Formula, Space group, Case, Theory, Remark, Result, measured
K₂CuBiBr₆, Fm3̄m, on the lattice of K2CuBiI6, PBEsol+D3(BJ), -, computed minimum vertical band gap 1.115 eV, -
zinc-blende GaSb, F-43m, +0.75% uniaxial strain along [110], PET-MAD-S 1.6 (machine-learned potential), -, "energy difference ΔE with respect to the unstrained lattice 0.311 meV/atom; σ (uniaxial, tension positive) 0.510 GPa", -
NaSr₂SiI, P4mm, +2.25% shear strain between [100] and [001], PET-MAD-S 1.6 (machine-learned potential), -, wavenumber of the lowest-lying optical phonon at the Brillouin zone centre (negative if imaginary) 43.50 cm⁻¹, -
B20 PtAl, -, -, PBEsol, -, Voigt-Reuss-Hill Poisson ratio ν_VRH 0.324; vL (polycrystal) 4.938 km/s; S-wave velocity of the polycrystalline material 2.518 km/s; Debye characteristic temperature from elastic data 345.1 K, -
V2InC, P63/mmc, +1.5% uniaxial strain along [1-100], PBEsol, -, "average DOS within approximately ±0.2 eV of the Fermi level 0.645 states/eV per atom; energy difference ΔE with respect to the unstrained lattice 2.530 meV/atom; σ (uniaxial, tension positive) 4.101 GPa", -
Sn₂ZrGeS₄Se₄, C2, -, PET-OMAD-S (machine-learned potential), -, isotropic shear modulus μ (Hill approximation) 7.77 GPa; E_Hill 19.93 GPa; Voigt-Reuss-Hill Poisson ratio ν_VRH 0.282; vL (polycrystal) 2.482 km/s; S-wave velocity of the polycrystalline material 1.368 km/s; Debye characteristic temperature from elastic data 149.2 K, -
strontium tin oxide, Cmcm, -, MACE-MPA-0 (machine-learned potential), -, volume 14 A^3/atom, SrSnO3 (Pnma): volume = 13.07 Å³/atom (diffraction)
NbWS₃Se, P3m1, -2.4% biaxial strain in the (0001) plane, PBE+D3(BJ), -, strain perpendicular to the (0001) plane 0.559 %, -
Mg4TeSeS2, Cm, -, revPBE, -, isotropic shear modulus μ (Hill approximation) 15.36 GPa; E_Hill 41.03 GPa; Voigt-Reuss-Hill Poisson ratio ν_VRH 0.336; vL (polycrystal) 4.754 km/s; S-wave velocity of the polycrystalline material 2.364 km/s, -
In2GaAlO6, R3, -, r2SCAN, -, computed minimum vertical band gap 2.903 eV, -
WMoO₆, Pmm2, "+1.5% uniaxial strain along [001], other dimensions held", PBEsol, -, "energy difference ΔE with respect to the unstrained lattice 1.008 meV/atom; σ (uniaxial, tension positive) 2.173 GPa", -
Pb₂HfTiO₆, Fm3̄m, -, MACE-MPA-0 (machine-learned potential), -, isotropic shear modulus μ (Hill approximation) 42.18 GPa; E_Hill 117.0 GPa; elastic stiffness coefficient c11 294.5 GPa; elastic stiffness coefficient c12 112.9 GPa; elastic stiffness coefficient c44 23.79 GPa; Voigt-Reuss-Hill Poisson ratio ν_VRH 0.388, -
Li3Cu5O4, C2, on the lattice of In3Cu5O4, HSE06, "doubtful: a control may not isolate what it is meant to, or may not be quite as described", computed minimum vertical band gap 2.792 eV, -
cubic perovskite caesium lead fluoride, -, at 2 GPa, PBE, -, electron band mass 0.43 m_0, -
WS2, -, sheet, rev-vdW-DF2, -, computed VBM–CBM gap 1.9 eV, -
SnWO₅, I4mm, -, SevenNet-0 (machine-learned potential), -, wavenumber of the lowest-lying optical phonon at the Brillouin zone centre (negative if imaginary) -131.6 cm⁻¹, -